First-principles data

CaRh3GaGe in P-6m2, No. 187
functional: optB88-vdW
volume: 17.4 Å³ per atom

zinc blende cadmium selenide in F-43m, No. 216
functional: DFT-r2SCAN
mean lattice thermal conductivity at 300 K: 8.847 W/(m K)
mean lattice thermal conductivity at 300 K with a single isotope of each element: 9.152 W/(m K)
experiment: CdSe (wurtzite, P63mc): thermal conductivity = 6.2 W/(m K) (single crystal)

SrTl2P2 in C2/m, No. 12
functional: DFT-PBEsol
remark: doubtful: it relaxed to a cell whose proportions differ from the given one's by over 8%
volume: 27.1 Å³ per atom

Sc2Pd2PBiO2 in P4mm
functional: DFT-PBEsol
volume: 16.6 Å³ per atom

Rb2CrCl4 (dirubidium tetrachlorochromate) in I4/mmm, No. 139
functional: OFR2
density of states within about 0.2 eV of the Fermi level: 0.128 states/eV per atom
spin polarisation near the Fermi level: 100 %
largest spin moment on one atom: 3.733 μB
experiment: ordered moment = 3.8 μB (K2NiF4 type, for Cr, 4.3 K, neutron scattering)

GaBNAs in P-6m2, No. 187
functional: rev-vdW-DF2
remark: without LO-TO splitting
highest zone-center phonon: 911 cm⁻¹

HgMg3Se3Te in P3m1, No. 156, (11-20) in-plane biaxial strain of +2.4%
functional: DFT-PBEsol
energy relative to the unstrained cell: 6.073 meV/atom
mean in-plane stress, positive in tension: 1.474 GPa

CaPbScIn in F-43m, No. 216
functional: SOGGA
remark: without LO-TO splitting
highest zone-center phonon: 186 cm⁻¹

IrCoZnGa in F-43m, No. 216
functional: DFT-r2SCAN
density of states within about 0.2 eV of the Fermi level: 0.325 states/eV per atom
mean Fermi velocity: 6.792 10⁵ m/s

TaMoN in P4/nmm, No. 129
functional: vdW-DF2
volume: 13.3 Å³ per atom
experiment: volume = 12.34 Å³/atom (diffraction)

ordered MgS0.25Se0.75 in Pm-3m, No. 221, external pressure of 9 GPa
functional: DFT-PBEsol
remark: without LO-TO splitting
highest zone-center phonon: 309 cm⁻¹

NbRh2Al3 in P4/mmm, No. 123, under biaxial strain of +2% in the (001) plane, other dimensions fixed
functional: DFT-HSE06
density of states within about 0.2 eV of the Fermi level: 0.344 states/eV per atom
energy relative to the unstrained cell: 15.31 meV/atom
mean in-plane stress, positive in tension: 8.206 GPa

HgGaSSe in R3m, No. 160
functional: r2SCAN+D3(BJ)
lowest optical phonon at the zone centre (negative if imaginary): 10.71 cm⁻¹

In3GaP2Sb2 in C2, +3% biaxial strain in the (100) plane
functional: DFT-HSE06
calculated smallest direct gap: 0.497 eV
energy relative to the unstrained cell: 12.87 meV/atom
mean in-plane stress, positive in tension: 2.342 GPa

La4Cu3Ge in Pmm2, No. 25, (001) in-plane biaxial strain of +2.4%
functional: HISS
volume: 26.7 Å³ per atom

HfZrCu in P4/mmm
functional: DFT-PBEsol
volume: 18.4 Å³ per atom